[WC] Al₂PSb(112̄0) [P3m1], t_film = 6.1 Å (remark: doubtful: it includes the strain energy of another functional's geometry): surface energy γ = 0.7 J m-2
[PBEsol] Mg₂GeSiN₄ [Pc]: unit-cell parameter a = 5.085 Å, b lattice parameter = 5.387 Å, unit cell dimension c = 8.275 Å, crystal density = 3.806 g/cm3, avg. NN distance rNN = 1.843 Å, angle between the a and c axes of the conventional cell = 127.8 degrees
[LDA] CdCl₂ [R3̄m], sheet, 3-layer: computed lowest direct band-gap energy E_dir = 3.382 eV [observed: bulk CdCl2 (R-3m): band gap = 6.4 eV (single crystal, near-normal-incidence reflectance)]
[EAM (force field)] TiCo(110) [Pm3̄m], t_film = 10.4 Å: surface energy γ = 1.7 J m-2
[RPBE] WSSe [R3m], sheet, thickness 1 layer (remark: doubtful): E_vac − E_VBM = 4.9 eV
[MEAM (force field)] MnFeNi₂ [P4/mmm] (remark: doubtful: it relaxed to a cell whose proportions differ from the given one's by over 8%; without LO-TO splitting): highest optical phonon frequency at Γ = 267 1/cm
[PET-OMat-S (machine-learned potential)] MgCdSn2O6 [R3], neutral Cd vacancy, 40-atom cell, from the pure elements: defect formation energy = 5.3 eV
[LDA] wurtzite ZnO [P63mc], (10-10) surface, 8.5 Å film: E_vac − E_VBM = 6.2 eV [observed: ionisation energy = 8 eV ((10-10) face)]